DFT (PBEsol) gives Cs2PdI6 (Fm-3m) (remark: doubtful: the result may have an error that comes from the set-up or the analysis) a bulk elastic modulus of 10 GPa.
MACE-MPA-0 (machine-learned potential) gives InP (P63mc) (on the lattice of InAs) a bulk elastic modulus of 39 GPa. As measured, unstrained InP (F-43m) has a bulk modulus of 71.1 GPa.